First-principles data

We ran HSE06 on Ca2AgCu4As3 in C222 and found that its density of states within about 0.4 eV of the Fermi level is 0.214 states/eV per atom.

When a (101) slab of scandium zirconium selenide ScZrSe in P4/nmm, no. 129 (slab thickness = 10.4 Å) is calculated with TM (remark: doubtful: it includes the strain energy of another functional's geometry), the surface energy is 1.8 J/m².

We ran r2SCAN+D3(BJ)-ATM on Ga substituting for Au in Au-Cu-Zn compound AuCu2Zn in I4/mmm, no. 139 (1 out of 8) and found that its substitution energy is 0.1 eV.

We ran r2SCAN on the neutral P vacancy in ytterbium ruthenium phosphide YbRu2P2 in I4/mmm, no. 139 (simulation box of 25 atoms) and found that its mean outward shift of the defect site's first shell of neighbours is 0.069 Å and its largest shift of a host atom is 0.093 Å.

We ran MS-B86bl on a (001) slab of Hf-In compound HfIn2 in I41/amd, no. 141 (slab thickness = 13.4 Å) and found that its work function is 3.8 eV.

We ran r2SCAN on Rh4CoGa5 in P4/mmm (remark: doubtful) and found that its lowest optical phonon at the zone centre (negative if imaginary) is 55.91 cm⁻¹.

We ran HSE06 on the tantalum niobium copper silicide TaNb4Cu4Si4 in I4/m, no. 87 and found that its density of states within about 0.4 eV of the Fermi level is 0.239 states/eV per atom.

When a (001) slab of V-Mo compound VMo2 in I4/mmm, no. 139 (slab thickness = 18.4 Å) is calculated with LDA, the density of states within about 0.2 eV of the Fermi level is 1.031 states/eV per atom.

We ran DD-r2SCANH on a neutral Ge-on-Si antisite in Al2GeSiO7 in Cc (44-atom cell) and found that its calculated widest gap near the Fermi level is 8.412 eV and its calculated gap between filled and empty levels is 8.412 eV.

When a neutral Mg-on-Bi antisite in Mg6AuBi2 in P-62m (27-atom cell) is calculated with PBEsol+SOC, the density of states within about 0.4 eV of the Fermi level is 0.312 states/eV per atom.

When a two-dimensional crystal of MnAs2F12 in P-1, no. 2 (2 layers thick) is calculated with HSE06, the net magnetic moment is 0.3 μB per atom.

When the Y-Ir-Ni compound Y2IrNi in Amm2, no. 38 is calculated with TM (remark: doubtful: it includes the strain energy of another functional's geometry), the formation energy is -0.5 eV per atom.

When Sn substituting for Si in Fe2Y2CSi2 in C2/m, no. 12 (1 out of 8) is calculated with LDA, the density of states within about 0.4 eV of the Fermi level is 0.506 states/eV per atom.

We ran r2SCAN on the (100) surface of Mg8Pd2Sn3 in Cmmm (8.7 Å film) (remark: doubtful) and found that its density of states within about 0.2 eV of the Fermi level is 0.346 states/eV per atom.

When the cesium rubidium palladium selenide CsRb3Pd2Se4 in Cm, no. 8 is calculated with r2SCAN, the shear modulus (Hill average) is 13.13 GPa, the Young's modulus (Hill average) is 34.30 GPa, the energy of mixing from Rb2PdSe2 and Cs2PdSe2 in the Immm structure is 4.889 meV/atom, the Poisson's ratio (Hill average) is 0.306, the longitudinal speed of sound in a polycrystal is 3.062 km/s and the transverse speed of sound in a polycrystal is 1.620 km/s.

We ran PET-OMat-S (machine-learned potential) on SnSiGe2C4 in I212121, no. 24 and found that its energy of mixing from SiGeC2 and SnGeC2 in the P-4m2 structure is 7.654 meV/atom.

We ran r2SCAN on Bi substituting for Ru in 4H-barium ruthenate (1 out of 8) and found that its density of states within about 0.4 eV of the Fermi level is 0.592 states/eV per atom.

When a (010) slab of Ca-Pd-Ag compound Ca6Pd5Ag in Cmmm, no. 65 (slab thickness = 22.3 Å) is calculated with HSE06, the work function is 2.9 eV.

We ran HSE06 on tellurium trioxide in R-3c, no. 167 and found that its calculated widest gap near the Fermi level is 2.998 eV and its calculated gap between filled and empty levels is 2.998 eV. As measured, TeO3 (R-3c) has a band gap of 3.25 eV (VF3-type rhombohedral (phase I, beta-TeO3), powder).

When the Pu-Rh-In compound Pu2Rh2In in P4/mbm, no. 127 is calculated with PBEsol, the formation energy is -0.6 eV per atom.

When a (110) slab of Ti-Rh-Co-Zn compound TiRhCoZn in F-43m, no. 216 (slab thickness = 10.4 Å) is calculated with HISS, the calculated band gap is 0.0 eV.

When a neutral Al-on-Cu antisite in Pt3AgCu2Al2 in Pmmm (32-atom cell, from the pure elements) is calculated with r2SCAN+D3(BJ)+SOC (remark: doubtful: it includes the strain energy of another functional's geometry), the formation energy is -1.0 eV.

When a (010) slab of Sc-Au-Ga compound Sc6Au5Ga in Cmmm, no. 65 (slab thickness = 14.3 Å) is calculated with vdW-DF3-opt1 (remark: doubtful), the density of states within about 0.2 eV of the Fermi level is 0.724 states/eV per atom.

When a neutral Ni-on-As antisite (5-fold site) in Y2Ni4CuAs3 in P-4m2 (30-atom cell, from the pure elements) is calculated with MS1 (remark: doubtful: it includes the strain energy of another functional's geometry), the formation energy is 2.7 eV.

We ran PET-OMat-S (machine-learned potential) on the Ta-Al-Co-Cu compound TaAlCoCu3 in R3m, no. 160 and found that its formation energy is 0.0 eV per atom.

We ran HSE06 on a (001) slab of lanthanum chromium oxide La2CrO6 in C2/c, no. 15 (slab thickness = 12.0 Å) and found that its surface energy is 0.6 J/m².

When the Co-Ni-Cu compound Co5NiCu in R3m, no. 160 is calculated with EAM (force field), the elastic constant C44 is 54.96 GPa, the Poisson's ratio (Hill average) is 0.329, the longitudinal speed of sound in a polycrystal is 5.354 km/s, the transverse speed of sound in a polycrystal is 2.706 km/s and the elastic Debye temperature is 403.6 K.

When scheelite-type calcium molybdate(001) in I41/a, no. 88 (slab thickness = 8.5 Å) is calculated with HSE06, the calculated smallest direct gap is 4.830 eV. As measured, bulk CaMoO4 (I41/a) has a band gap of 4.76 eV (single crystal, optical absorption edge).

We ran GAM on vanadium(III) fluoride(001) in Pnma, no. 62 (slab thickness = 7.8 Å) and found that its work function is 6.1 eV.

When the (101) surface of Ti2RuNi2Al5 in P4/mmm (11.4 Å film) is calculated with r2SCAN, the density of states within about 0.2 eV of the Fermi level is 0.629 states/eV per atom.

We ran HSE06+D3(BJ) on Hf4S5Te3 in Pm, no. 6 and found that its calculated gap between filled and empty levels is 0.199 eV.

We ran LDA on titanium oxybromide in Pmmn, no. 59 and found that its density of states within about 0.4 eV of the Fermi level is 0.548 states/eV per atom.